Simulation summary

rVV10 predicts that Zr2SSe2Te in Cm (-0.5% uniaxial strain along [010]) (remark: without LO-TO splitting) has a maximum zone-center phonon frequency (no LO-TO splitting) of 285 cm^-1.
r2SCAN+D3(BJ) predicts that H3S2 in P1 (at 1.5 GPa) (remark: without LO-TO splitting) has a maximum zone-center phonon frequency (no LO-TO splitting) of 2677 cm^-1.
PET-OMat-S (machine-learned potential) predicts that ordered Mn2Ga0.5Al0.5 in Cmmm (-1.2% biaxial strain in the (001) plane) (remark: without LO-TO splitting) has a maximum zone-center phonon frequency (no LO-TO splitting) of 375 cm^-1.
PBE0-1/3 predicts that GaAlSSe2 in Cc (-4.5% biaxial strain in the (001) plane, other dimensions held) (remark: without LO-TO splitting) has a maximum zone-center phonon frequency (no LO-TO splitting) of 512 cm^-1.
DFT (PBEsol) gives ReB2-type RuB2 (+1% uniaxial strain along [0001]) (remark: without LO-TO splitting) a maximum zone-center phonon frequency (no LO-TO splitting) of 688 cm^-1.
PET-OMat-S (machine-learned potential) gives Zr2AuZn in I4/mmm (remark: without LO-TO splitting) a maximum zone-center phonon frequency (no LO-TO splitting) of 197 cm^-1.
PET-OMAD-S (machine-learned potential) gives ε1-Cu3Ge (+3% biaxial strain in the (010) plane) (remark: without LO-TO splitting) a maximum zone-center phonon frequency (no LO-TO splitting) of 214 cm^-1.
DFT (PBEsol) predicts that Ge5SSe2Te2 in R3m (+2% biaxial strain in the (0001) plane) (remark: without LO-TO splitting) has a maximum zone-center phonon frequency (no LO-TO splitting) of 218 cm^-1.
HSE06 hybrid DFT predicts that Ti6N in P-31m (+1.5% biaxial strain in the (0001) plane) (remark: without LO-TO splitting) has a maximum zone-center phonon frequency (no LO-TO splitting) of 547 cm^-1.
DFT (PBEsol) gives B4N2AsP in Pm (at 1.5 GPa) (remark: without LO-TO splitting) a maximum zone-center phonon frequency (no LO-TO splitting) of 1019 cm^-1.
DFT (PBEsol) gives ScNi5Al4 in P4/mmm (remark: without LO-TO splitting) a maximum zone-center phonon frequency (no LO-TO splitting) of 369 cm^-1.
DFT-LDA gives Sr2OS in R-3m (remark: without LO-TO splitting) a maximum zone-center phonon frequency (no LO-TO splitting) of 332 cm^-1.
DFT (PBEsol) predicts that Li7TaO6 in R3 (-2.25% biaxial strain in the (11-20) plane) (remark: without LO-TO splitting) has a maximum zone-center phonon frequency (no LO-TO splitting) of 761 cm^-1.
r2SCAN+D3(BJ) predicts that BiInSb2S6 in Cm (at 8 GPa) (remark: without LO-TO splitting) has a maximum zone-center phonon frequency (no LO-TO splitting) of 325 cm^-1.
HSE06 hybrid DFT gives Mg3Au2Cu in Cmmm (on the lattice of Mg3Ir2Cu) (remark: without LO-TO splitting) a maximum zone-center phonon frequency (no LO-TO splitting) of 344 cm^-1.
rev-vdW-DF2 gives 2H-WSe2 (-3% uniaxial strain along [0001]) (remark: without LO-TO splitting) a maximum zone-center phonon frequency (no LO-TO splitting) of 302 cm^-1. Experimentally, unstrained WSe2 (P63/mmc) has a highest zone-centre phonon of 310 cm⁻¹ (resonant Raman scattering).
r2SCAN meta-GGA gives SrNiSeO6 in P312 (remark: without LO-TO splitting) a maximum zone-center phonon frequency (no LO-TO splitting) of 723 cm^-1.
LC-ωPBE+SOC predicts that chalcopyrite MgGeP2 (remark: without LO-TO splitting) has a maximum zone-center phonon frequency (no LO-TO splitting) of 433 cm^-1.
HSE06 hybrid DFT predicts that ScAl4P5 in I-4 (remark: without LO-TO splitting) has a maximum zone-center phonon frequency (no LO-TO splitting) of 427 cm^-1.
DFT (PBEsol) gives ordered Ba0.5Sr0.5Te in P4/mmm (at 2 GPa) (remark: without LO-TO splitting) a maximum zone-center phonon frequency (no LO-TO splitting) of 134 cm^-1.
HSE06 hybrid DFT gives IrAgCu2 in P4/mmm (at 10 GPa) (remark: without LO-TO splitting) a maximum zone-center phonon frequency (no LO-TO splitting) of 247 cm^-1.
DFT (PBEsol) gives InNbO4 in C2/m (remark: without LO-TO splitting) a maximum zone-center phonon frequency (no LO-TO splitting) of 929 cm^-1. When InNbO4 (P2/c) is measured, the highest zone-centre phonon is 817 cm⁻¹ (powder, Raman spectroscopy).
DFT (PBEsol) gives ordered GaAs0.6Sb0.4 in Imm2 (remark: without LO-TO splitting) a maximum zone-center phonon frequency (no LO-TO splitting) of 256 cm^-1.
r2SCAN+D3(BJ) gives ScCuSe2 in P-421m (remark: without LO-TO splitting) a maximum zone-center phonon frequency (no LO-TO splitting) of 260 cm^-1.